Simulation summary

- Fe3Al in Fm-3m, (110) surface, 6.1 Å film: GGA-PBE surface energy 2.1 J/m2
- Sc2Pt3Si2(010) surface in Pbam, orthorhombic, d_slab = 4.3 Å: r²SCAN surface energy 1.9 J/m2
- Ti3CN2 in P-3m1, trigonal, F_N, on 1 of 8 sublattice sites: GGA-PBEsol density of states within about 0.4 eV of the Fermi level 0.373 states/eV per atom
- Ti2CN in R-3m, (11-20) surface, 6.0 Å film: GGA-PBEsol density of states within about 0.2 eV of the Fermi level 0.551 states/eV per atom
- Cd4HgS5 in R3m, (11-20) surface, 6.2 Å film: GGA-PBEsol surface energy 0.4 J/m2
- Li2CS2O in Cc, monoclinic: GGA-PBEsol mean distance from O to its nearest neighbour 1.294 Å, mean distance from S to its nearest neighbour 1.721 Å
- HfSnSe3S, sheet: GGA-PBE energy of mixing from HfSnS4 and HfSnSe4 as such sheets -5.510 meV/atom
- SrInAl2Sb(11-20) surface in P3m1, trigonal, d_slab = 9.0 Å: PBE+D3 work function 3.3 eV
- PtSeTe in P3m1, trigonal, 2D sheet, 3-layer: rev-vdW-DF2 (remark: doubtful) work function 5.4 eV
- wurtzite ZnSe in P63mc, (10-10) surface, 10.4 Å film: HSE06@PBE electron affinity 3.6 eV; vs experiment: ZnSe (cubic, F-43m): electron affinity 4.09 eV
- Sn2CuO3 in P4/nmm, tetragonal, 2D sheet, 1L: DFT-LDA density of states within about 0.2 eV of the Fermi level 0.198 states/eV per atom
- CuFeHf2O6 in R3, rhombohedral, Hf_i^×, simulation box of 40 atoms: r²SCAN net spin moment of the cell 16 μB, largest spin moment on one atom 3.478 μB
- CaMg2As2 in P-3m1, trigonal, Se_As, on 1 of 12 sublattice sites: GGA-PBEsol lattice constant a 4.351 Å, lattice constant c 7.006 Å, mean distance from the doped site to its 7 nearest neighbours 2.902 Å, change in volume per atom 0.125 %
- CoZn in P-6m2, (11-20) surface, 5.1 Å film: GGA-PBEsol mean distance to the nearest neighbour 2.360 Å, distance between the film's outermost nuclei 4.102 Å, shortest distance between two atoms 2.264 Å
- CaBi2O4 in Imma, orthorhombic, Si_Bi (4-fold site), on 1 of 8 sublattice sites: r²SCAN calculated widest gap near the Fermi level 2.058 eV, calculated gap between filled and empty levels 0.000 eV
- Co3S4 in I41/amd, Fe substituting for Co (6-fold site), 1 in 12: GGA-PBEsol net spin moment of the cell 0.592 μB, largest spin moment on one atom 0.556 μB
- Al2PAs in P3m1, (11-20) surface, 4.0 Å film: GGA-PBE surface energy 0.6 J/m2
- VNbO4 in I4_1md, tetragonal: GGA-PBE net magnetic moment 0.3 μB/atom
- ScAlSe3 in P3m1, trigonal, 2D sheet, 1L: MACE-MPA-0+D3(BJ) (machine-learned potential) cleavage energy 0.5 J/m2
- In5P4As in Cm, monoclinic, V_P^× (site 2 of 4), supercell size: 30 atoms, reference: pure elements: SCAN (remark: doubtful: it includes the strain energy of another functional's geometry) formation energy 2.9 eV
- MnP-type NiSi(100) surface, d_slab = 5.2 Å: GGA-PBE work function 4.9 eV; vs experiment: NiSi (Pnma): work function 4.84 eV (approximate value)
- TiNiSi2(100) surface in Pmn2_1, orthorhombic, d_slab = 7.6 Å: DFT-LDA work function 4.5 eV
- rock-salt HfN(110) surface, d_slab = 7.9 Å: GGA-PBEsol calculated band gap 0.0 eV; vs experiment: bulk HfN (Fm-3m): band gap 0 eV (a metal, no gap)
- WC-type VN(11-20) surface in P-6m2, hexagonal, d_slab = 5.5 Å: RPBE density of states within about 0.2 eV of the Fermi level 0.797 states/eV per atom